LiSeAsS (Pm) by WC (remark: doubtful: it includes the strain energy of another functional's geometry) -> ΔE_f -0.63 eV per atom
TiZn2 (P-62m) by SevenNet-0 (machine-learned potential) -> atomic volume 15.0 Å³/atom; vs observed: TiZn2 (P63/mmc): volume = 15.19 Å³/atom (diffraction)
La₂GaAl₂Ge (P-6m2) by SevenNet-0 (machine-learned potential) -> B_0 64 GPa
TaS₄ (P4/mcc) by DFT-PBEsol (remark: without LO-TO splitting) -> ω_max(Γ) 376 1/cm
TiPtAu (I4mm) by MACE-MPA-0 (machine-learned potential) -> elastic stiffness coefficient c44 76.37 GPa, VRH Poisson's ratio 0.344
Na2Li2ZrO4 (C2/m) by RPA@r²SCAN -> ΔE_f -2.53 eV per atom
BeZn₂Se₃ (Imm2), lattice fixed to that of BeZn₂S₃ by DFT-r2SCAN -> mean nearest-neighbour (NN) spacing 2.191 Å, mean Se-site bond distance (CN = 4) 2.262 Å
Lu₂Zr₂O₇ (C2/m) by vdW-DF -> calculated E_g 4.41 eV
Heusler ScCu₂Ga by BEEF-vdW -> electronic density of states near the Fermi level (within about 0.2 eV) 0.358 states/eV per atom, average v_F 6.033 10⁵ m/s
TiAuZnGa (Pmmm) by vdW-DF -> ΔE_f -0.31 eV per atom
TeO₂ (Fdd2), at a pressure of 10 GPa by HSE06+BSE -> E_b (lowest direct exciton) 0.408 eV, E_X (lowest bright state) 4.730 eV, n at 589 nm including e–h interaction 2.426; vs observed: TeO2 (P41212) at ambient pressure: refractive index = 2.27 (at 633 nm)
KCoO₂ (P4/nmm) by r²SCAN+rVV10 (remark: not the ground state) -> largest local spin magnetic moment μ_spin 2.800 Bohr magnetons